C6H6FN (Pca21): theory against experiment

Volume: lab: 9.41 Å³/atom (220 K, diffraction) | calculated: r2SCAN+rVV10 8.66 Å³/atom